Calculated properties

GeSnSTe in R3m, strained +5.4% in shear between [11-20] and [0001] | GGA-PBEsol (remark: doubtful: the gap is so narrow that the bands may be crossed or inverted) | calculated min. direct gap 0.162 eV
Pb2Zr3O8 in C2/m, on the lattice of Ca2Zr3O8 | GGA-PBEsol | calculated min. direct gap 2.799 eV
C$_{10}$H$_{8}$N$_{2}$S$_{2}$ in P2$_{1}$/c, under 0.5 GPa | LC-ωPBE | calculated min. direct gap 8.783 eV
rhombohedral NaAg2AlCl6 in R3, (10-10) in-plane biaxial strain of +2.4% | GLLB-SC | calculated min. direct gap 5.137 eV
PbZrO3 in R-3 | N12-SX | calculated min. direct gap 4.882 eV
RbTe in P-62m, under 0.5 GPa | mBEEF | calculated min. direct gap 1.466 eV
BaGe$_{3}$Te$_{4}$ in Pm, (100) plane strained biaxially by +0.75% | r²SCAN | calculated min. direct gap 0.752 eV
Cu$_{2}$HgSiS$_{4}$ in I-42m | r²SCANh | calculated min. direct gap 1.403 eV
Li$_{4}$HF$_{3}$ in Pm-3m | MN12-L | calculated min. direct gap 7.522 eV
C7H9NO6S in P-1 | r²SCAN+D3(BJ) | calculated min. direct gap 3.664 eV
CsCl-type SrTe, under 2 GPa | GGA-PBEsol | calculated min. direct gap 0.222 eV [experiment: SrTe (Fm-3m) at ambient pressure: smallest direct gap 3.6 eV (optical spectroscopy)]
HfSeTe in I2$_{1}$2$_{1}$2$_{1}$ | evGW0@r²SCAN | calculated min. direct gap 3.020 eV
SnSiO$_{4}$ in Cc | optB88-vdW | calculated min. direct gap 3.409 eV
KSrSb in P6$_{3}$/mmc | r²SCAN | calculated min. direct gap 1.033 eV
C$_{6}$H$_{14}$Se$_{5}$ in C2, under 3 GPa | HSE06+D3 | calculated min. direct gap 4.075 eV
SrPbMgH$_{6}$ in P3m1, strained +3.6% in shear between [0001] and [1-100] | HSE06 | calculated min. direct gap 2.960 eV | median of the energy distribution of optical transitions 5.387 eV | total energy per atom referenced to zero strain 1.152 meV/atom | σ$_{shear}$ 0.840 GPa